Calculated properties

[revPBE] W3Tc in Pm-3n: volume = 16.1 Å³/atom
[LAK] La3YO6 in P3m1: theoretical band gap = 4.42 eV
[PBEsol] BAlPSb in P3m1: formation energy = 0.06 eV/atom
[LDA] Y2Li2MgSn in P-6m2: volume = 22.9 Å³/atom
[PBEsol] Cs4TiSnCl12 in P4/mmm: lattice constant a = 7.259 Å, lattice constant c = 10.25 Å, density = 3.455 g/cm³, mean distance to the nearest neighbour = 2.666 Å, shortest distance from Cs to its first shell of neighbours = 3.612 Å, longest distance from Cs to its first shell of neighbours = 3.650 Å
[LDA] CaMg2Bi2 in P-3m1: formation energy = -0.62 eV/atom
[r2SCAN] LiNbS3 in R3c: theoretical smallest direct gap = 1.185 eV
[PBEsol] ZnF2 in P6_222: hole mass (harmonic mean over directions) = 1.998 m_e
[rigid-ion Morse (force field)] MgZnO2 in R3m, +2.4% biaxial strain in the (0001) plane: volume = 12.2 Å³/atom
[revTPSS] CaGaAl2As in P3m1: theoretical band gap = 0.00 eV
[PBE] GeSSe, nanosheet: lowest optical phonon at the zone centre (negative if imaginary) = 127.1 cm⁻¹
[r²SCAN+rVV10] In2SeS in P-3m1: volume = 27.9 Å³/atom
[SCAN] TaNbC2 in P-3m1: theoretical band gap = 0.00 eV
[revPBE] Mg2Zn2Se3Te in Cm: theoretical band gap = 1.46 eV
[PBE] β-CoAl: density of states within about 0.2 eV of the Fermi level = 0.451 states/eV per atom, mean Fermi velocity = 3.070 10⁵ m/s
[GW (G0W0@PBE)] NaNbS2 in P6_3/mmc, -2.25% biaxial strain in the (0001) plane, other dimensions held: theoretical band gap = 1.07 eV
[MACE-MPA-0+D3(BJ) (machine-learned potential)] InAlO3 in C2/m: formation energy = -2.48 eV/atom
[WC] MgGeFe4O8 in F-43m, no spin (remark: doubtful: it includes the strain energy of another functional's geometry): energy relative to the ferromagnetic start = 459.3 meV per Fe atom
[PBEsol] CsNa2CuTe2 in P4mm (remark: without LO-TO splitting): highest zone-center phonon frequency = 218 cm-1
[optB88-vdW] InOCl, nanosheet, +1.2% biaxial strain in its plane (remark: without LO-TO splitting): highest zone-center phonon frequency = 579 cm-1
[r²SCAN+rVV10] Hf2S3Se in P3m1: formation energy = -1.80 eV/atom
[SCAN] TiZr5N6 in P-6m2 (remark: doubtful: it includes the strain energy of another functional's geometry): formation energy = -1.91 eV/atom
[r2SCAN] Mo2Ru2CN3 in P3m1, at 4 GPa: volume = 10.2 Å³/atom
[GFN1-xTB (tight binding)] Al3PAs2 in P3m1, +1% biaxial strain in the (0001) plane, other dimensions held: energy relative to the unstrained cell = 2.158 meV/atom, mean in-plane stress, positive in tension = 1.558 GPa
[PBEsol] InAlSb2 in P3m1, -1.5% biaxial strain in the (0001) plane: strain normal to the (0001) plane = 0.905 %
[PBE] ZrTi3O8 in P2: theoretical band gap = 2.73 eV
[EAM (force field)] alpha-Zr: volume = 23.4 Å³/atom; vs observed: volume = 23.28 Å³/atom (diffraction)
[PBE0] LaCuOTe in P4/nmm: theoretical band gap = 2.91 eV; vs observed: band gap = 2.4 eV (powder, optical measurement)
[PBEsol] MgHfTiO5 in Amm2, -3.6% uniaxial strain along [001]: lattice constant a = 10.24 Å, lattice constant b = 3.912 Å, lattice constant c = 9.621 Å, density = 5.699 g/cm³, mean distance to the nearest neighbour = 1.939 Å, shortest distance from Hf to its first shell of neighbours = 1.948 Å
[r2SCAN] Mo4S2SeTe5 in P3m1 (remark: doubtful: it includes the strain energy of another functional's geometry): formation energy = -0.49 eV/atom
[PBE] Li2MgSi2O6 in R-3, at 6 GPa: mean electron effective mass = 0.51 m_e
[BLYP] AuSb2 in Fm-3m (remark: without LO-TO splitting): highest zone-center phonon frequency = 81 cm-1